Computed values

At the MACE-MPA-0 (machine-learned potential) level, Sr2AuO2Cl [R-3m, rhombohedral] shows an atomic volume of 22.7 Å3/atom. According to GFN1-xTB (tight binding), diamond (carbon) (-2.4% uniaxial strain along [111]) has an atomic volume of 5.5 Å3/atom. As measured, unstrained C (Fd-3m) has a volume of 5.67 Å³/atom (diffraction). At the r²SCAN+rVV10 level, Ge5S4Se [R-3m, rhombohedral] shows an atomic volume of 19.9 Å3/atom. According to r²SCAN+D3(BJ), HfTiSe2Te2 [P2/m, monoclinic] (-1% uniaxial strain along [010]) has an atomic volume of 26.4 Å3/atom. At the vdW-DF3-opt2 level, CdHgS2 [I-42d, tetragonal] shows an atomic volume of 25.9 Å3/atom. At the PET-OMat-S (machine-learned potential) level, Ti3SeS [Cmcm, orthorhombic] shows an atomic volume of 18.6 Å3/atom. According to DFT-r2SCAN, AuCoS2 [R-3m] has an atomic volume of 16.8 Å3/atom. According to DFT-r2SCAN, Zn4SeS3Br4 [P1] has an atomic volume of 25.3 Å3/atom. According to DFT-r2SCAN, Zr4CuGa [I422, tetragonal] has an atomic volume of 19.6 Å3/atom. According to rigid-ion Morse (force field), Ba4Sn3O10 [I4/mmm, tetragonal] has an atomic volume of 15.0 Å3/atom. At the MS1 level, SrPbCl4 [P4/mmm, tetragonal] shows an atomic volume of 29.1 Å3/atom. According to vdW-DF2, lead(IV) sulfide (PbS2) [Pnnm, orthorhombic] has an atomic volume of 30.7 Å3/atom. At the DFT-HSE06 level, SrAlGaB2O7 [R3, rhombohedral] (-3% biaxial strain in the (0001) plane) shows an atomic volume of 13.8 Å3/atom. At the BEEF-vdW level, K2BeO2 [I4/mmm, tetragonal] shows an atomic volume of 19.5 Å3/atom. According to DFT (LDA), MgHgS2 [P-4m2, tetragonal] (at 2 GPa) has an atomic volume of 22.5 Å3/atom. At the DFT-r2SCAN level, Mg2Zn4S2TeSe3 [C2, monoclinic] shows an atomic volume of 23.7 Å3/atom. According to DFT-r2SCAN, MnCu2SiS4 [Pmn2_1, orthorhombic] has an atomic volume of 18.4 Å3/atom. At the DFT-PBEsol level, Ti5Pd [P4/mmm, tetragonal] shows an atomic volume of 16.2 Å3/atom. According to r²SCAN+SOC, Ba3MgAg2 [P4/mmm] has an atomic volume of 36.5 Å3/atom. At the DFT-r2SCAN level, ScV2N3 [Immm, orthorhombic] shows an atomic volume of 9.4 Å3/atom. According to SevenNet-l3i5 (machine-learned potential), Zr6PtBi2 [P-62m] has an atomic volume of 23.1 Å3/atom. At the DFT-HSE06 level, Ti3MoCu2 [P4/mmm, tetragonal] shows an atomic volume of 14.9 Å3/atom. At the DFT-PBEsol level, Ti2S [P6_3/mmc, hexagonal] shows an atomic volume of 15.5 Å3/atom. As measured, Ti2S (Pnnm) has a volume of 14.72 Å³/atom (diffraction). According to PET-OMat-S (machine-learned potential), La2NiZnC [P4/mmm, tetragonal] has an atomic volume of 21.2 Å3/atom. At the DFT-r2SCAN level, CdZn2O3 [P31m, trigonal] shows an atomic volume of 13.2 Å3/atom. According to PET-OMat-S (machine-learned potential), La2Sn3SiSb2 [Fmmm] has an atomic volume of 26.9 Å3/atom. At the r²SCAN+SOC level, LaRu2GeAs [I4mm, tetragonal] shows an atomic volume of 18.7 Å3/atom. At the PET-OMat-S (machine-learned potential) level, NbRu2Mn [Fm-3m, cubic] shows an atomic volume of 15.0 Å3/atom. According to MACE-MPA-0+D3(BJ) (machine-learned potential), Mg2Al2S3Te2 [P-3m1, trigonal] (-1.6% biaxial strain in the (0001) plane) has an atomic volume of 23.2 Å3/atom. According to vdW-DF, Y4CNS2 [P2/m, monoclinic] has an atomic volume of 19.0 Å3/atom. According to rev-vdW-DF2, Ti4PtLi [P4/mmm, tetragonal] (-2.4% biaxial strain in the (110) plane) has an atomic volume of 16.2 Å3/atom. According to MACE-MPA-0 (machine-learned potential), La4Hg3Zn [P4/mmm, tetragonal] (at 8 GPa) has an atomic volume of 25.7 Å3/atom.